Calculated properties

rhodium zinc antimonide (Rh$_3$Zn$_2$Sb) in P$\bar{3}$m1, uniaxial strain ε = +1% along [11$\bar{2}$0] | r2SCAN | cell length a: 4.338 Å | lattice constant c: 5.318 Å | D$_{calc}$: 10.68 g/cm3 | average nearest-neighbor distance: 2.587 Å | distance from antimony to the closest atom in its first coordination shell: 2.641 Å | longest Sb bond length in the first coordination shell: 2.659 Å
ordered Sn$_{0.4}$Si$_{0.6}$ in C2/m | r2SCAN | cell length a: 21.40 Å | lattice parameter b: 4.164 Å | lattice constant c: 5.912 Å | D$_{calc}$: 4.213 g/cm3 | average nearest-neighbor distance: 2.457 Å | β (conventional cell): 105.7 degrees
AlGa$_2$PSb$_2$ in P3m1 | r2SCAN | cell length a: 4.192 Å | lattice constant c: 10.30 Å | D$_{calc}$: 4.670 g/cm3 | average nearest-neighbor distance: 2.510 Å | distance from gallium to the closest atom in its first coordination shell: 2.359 Å | longest Ga bond length in the first coordination shell: 2.656 Å
YSbS$_4$ in P2/m | r2SCAN+D3(BJ) | cell length a: 5.838 Å | lattice parameter b: 3.765 Å | lattice constant c: 6.652 Å | D$_{calc}$: 3.849 g/cm3 | average nearest-neighbor distance: 2.562 Å | mean Y–neighbor distance (6 nearest neighbors): 2.729 Å
TaOCl$_2$Br in C2/m | r2SCAN+D3(BJ) | cell length a: 13.10 Å | lattice parameter b: 3.802 Å | lattice constant c: 11.34 Å | D$_{calc}$: 4.785 g/cm3 | average nearest-neighbor distance: 2.215 Å | β (conventional cell): 121.3 degrees
orthorhombic antimony triselenide in Pnma, uniaxial strain ε = -1% along [001] | HSE06+D3 | cell length a: 12.12 Å | lattice parameter b: 3.969 Å | lattice constant c: 11.44 Å | D$_{calc}$: 5.802 g/cm3 | average nearest-neighbor distance: 2.626 Å | distance from antimony to the closest atom in its first coordination shell: 2.583 Å [measured: Sb2Se3 (Pnma): a = 11.77, b = 3.962, c = 11.62 Å (diffraction, on the paper's own axes); unstrained Sb2Se3 (Pnma): density 5.81 g/cm³ (300 K)]
La$_3$Zn$_2$Ga intermetallic in P4/mmm | r2SCAN | cell length a: 3.737 Å | lattice constant c: 11.43 Å | D$_{calc}$: 6.417 g/cm3 | average nearest-neighbor distance: 3.243 Å | distance from lanthanum to the closest atom in its first coordination shell: 3.229 Å | longest La bond length in the first coordination shell: 3.289 Å
Hf$_4$RhIn intermetallic in P4/mmm | r2SCAN | cell length a: 3.250 Å | lattice constant c: 11.57 Å | D$_{calc}$: 12.65 g/cm3 | average nearest-neighbor distance: 2.956 Å | distance from hafnium to the closest atom in its first coordination shell: 2.826 Å | longest Hf bond length in the first coordination shell: 3.287 Å
In$_2$B$_2$As$_3$Sb in Cm | r2SCAN | cell length a: 12.94 Å | lattice parameter b: 3.814 Å | lattice constant c: 7.033 Å | D$_{calc}$: 5.790 g/cm3 | average nearest-neighbor distance: 2.258 Å | β (conventional cell): 99.03 degrees
ZrOHI in R-3m, at 4 GPa | r2SCAN+D3(BJ) | cell length a: 3.595 Å | lattice constant c: 31.97 Å | D$_{calc}$: 6.546 g/cm3 | average nearest-neighbor distance: 2.299 Å | distance from hydrogen to the closest atom in its first coordination shell: 2.092 Å | longest H bond length in the first coordination shell: 2.315 Å
BaPtGaSn$_2$ intermetallic in I4mm | r2SCAN | cell length a: 4.791 Å | lattice constant c: 11.00 Å | D$_{calc}$: 8.413 g/cm3 | average nearest-neighbor distance: 2.778 Å
MoPt2-type Pt$_2$V in Immm, +1% biaxial strain parallel to (001) | r2SCAN | cell length a: 2.747 Å | lattice parameter b: 3.833 Å | lattice constant c: 8.299 Å | D$_{calc}$: 16.76 g/cm3 | average nearest-neighbor distance: 2.691 Å | distance from platinum to the closest atom in its first coordination shell: 2.681 Å [measured: Pt2V (Immm): a = 2.73, b = 3.8, c = 8.323 Å (diffraction, on the paper's own axes)]
HfPt$_5$Al intermetallic in P4/mmm | r2SCAN | cell length a: 3.995 Å | lattice constant c: 7.074 Å | D$_{calc}$: 17.37 g/cm3 | average nearest-neighbor distance: 2.605 Å
sodium tantalum nitride (NaTaN$_2$) in R$\bar{3}$m | r2SCAN | cell length a: 3.124 Å | lattice constant c: 16.88 Å | D$_{calc}$: 8.098 g/cm3 | average nearest-neighbor distance: 2.204 Å [measured: a = 3.139, c = 16.925 Å]
TiSeTe in P6$_3$mc | r2SCAN+rVV10 | cell length a: 3.651 Å | lattice constant c: 13.19 Å | D$_{calc}$: 5.550 g/cm3 | average nearest-neighbor distance: 2.618 Å [measured: TiSeTe (CdI2 type, P-3m1): density 5.79 g/cm³ (X-ray diffraction)]
CrRh2Sn in I4/mmm | r2SCAN | cell length a: 4.106 Å | lattice constant c: 7.180 Å | D$_{calc}$: 10.33 g/cm3 | average nearest-neighbor distance: 2.727 Å | distance from rhodium to the closest atom in its first coordination shell: 2.727 Å | longest Rh bond length in the first coordination shell: 2.904 Å [measured: a = 4.093, c = 7.291 Å (tetragonally distorted Heusler)]
ordered In$_{0.25}$Al$_{0.75}$P in I$\bar{4}$2m | r2SCAN | cell length a: 5.576 Å | lattice constant c: 11.13 Å | D$_{calc}$: 3.067 g/cm3 | average nearest-neighbor distance: 2.389 Å
6H-zinc sulphide in P6$_3$mc, at 3 gigapascals | r2SCAN | cell length a: 3.764 Å | lattice constant c: 18.48 Å | D$_{calc}$: 4.283 g/cm3 | average nearest-neighbor distance: 2.306 Å | distance from sulfur to the closest atom in its first coordination shell: 2.305 Å | longest S bond length in the first coordination shell: 2.310 Å [measured: ZnS (6H, P63mc) at ambient pressure: a = 3.82, c = 18.71 Å, density 4.099 g/cm³]
half-Heusler ScNiSb in F-43m | r2SCAN | cell length a: 6.084 Å | D$_{calc}$: 6.649 g/cm3 | average nearest-neighbor distance: 2.634 Å | mean Ni–neighbor distance (8 nearest neighbors): 2.634 Å [measured: a = 6.076 Å (half-Heusler, MgAgAs type, 300 K, powder X-ray diffraction)]
K5AuO2Te in P4/mmm | r2SCAN | cell length a: 5.385 Å | lattice constant c: 9.243 Å | D$_{calc}$: 3.420 g/cm3 | average nearest-neighbor distance: 2.561 Å
GeSi$_2$ in I4$_1$/amd, +1.6% biaxial strain parallel to (001) | r2SCAN | cell length a: 3.959 Å | lattice constant c: 16.32 Å | D$_{calc}$: 3.345 g/cm3 | average nearest-neighbor distance: 2.389 Å | distance from silicon to the closest atom in its first coordination shell: 2.377 Å | longest Si bond length in the first coordination shell: 2.414 Å
MgZrIn$_6$ intermetallic in P4/mmm | r2SCAN | cell length a: 6.467 Å | lattice constant c: 4.402 Å | D$_{calc}$: 7.257 g/cm3 | average nearest-neighbor distance: 3.168 Å
Al$_2$BP$_2$As in I$\bar{4}$m2, -1.6% biaxial strain parallel to (001) | r2SCAN | cell length a: 3.596 Å | lattice constant c: 16.42 Å | D$_{calc}$: 3.154 g/cm3 | average nearest-neighbor distance: 2.220 Å | distance from aluminum to the closest atom in its first coordination shell: 2.327 Å | longest Al bond length in the first coordination shell: 2.371 Å
ZnGeO3 in Pmma | r2SCAN+rVV10 (remark: doubtful: two programs disagree under rVV10) | cell length a: 8.100 Å | lattice constant c: 4.743 Å